When SnZnSe2 [#186] is calculated with HSE06+D3(BJ), the theoretical minimum direct energy gap is 1.172 eV.
When NaCdAs [#62] is calculated with MVS, the theoretical minimum direct energy gap is 1.007 eV.
We ran DFT-LDA on ordered Ga0.2Al0.8P0.2As0.8 [#44] and found that its theoretical minimum direct energy gap is 1.433 eV.
When a (100) film of NiSiSe (about 8 Å thick, with Te for the outermost Se) is calculated with r2SCAN meta-GGA (remark: doubtful: the gap is so narrow that the bands may be crossed or inverted), the theoretical minimum direct energy gap is 0.188 eV.
We ran HSE06 hybrid DFT on ordered Mg0.2Cd0.4Hg0.4S [#119] and found that its theoretical minimum direct energy gap is 1.698 eV.
When a (11-20)-oriented slab of Y2CF2 (approximately 7 Å thick, indexed in the ordered unit cell, with Sc on the outermost Y sites) is calculated with HSE06 hybrid DFT, the theoretical minimum direct energy gap is 2.532 eV.
When K2PtCl6-type rubidium hexachlorohafnate is calculated with r2SCAN meta-GGA, the theoretical minimum direct energy gap is 4.567 eV.
We ran revTPSS on the ordered In0.4Al0.6P(11-20) surface [#160] (6.0-Å-thick slab) and found that its theoretical minimum direct energy gap is 0.702 eV.
We ran HSE06 hybrid DFT on ordered Mg0.2Hg0.4Zn0.4Se [#119] and found that its theoretical minimum direct energy gap is 1.330 eV.
When the K2CuNbSe4(010) surface [#70] (6.7-Å-thick slab) is calculated with DFT (PBEsol), the theoretical minimum direct energy gap is 1.771 eV.
We ran r2SCAN+D3(BJ) on an ultrathin sheet of bismuth sulfide bromide (BiSBr) [#11] (3 monolayers) and found that its theoretical minimum direct energy gap is 2.227 eV. As measured, BiSBr (Pnma) has a smallest direct gap of 2.03 eV (film, photothermal deflection spectroscopy).
When the ordered Cd0.2Zn0.8O(100) surface [#82] (11.0-Å-thick slab) is calculated with optPBE-vdW, the theoretical minimum direct energy gap is 0.742 eV.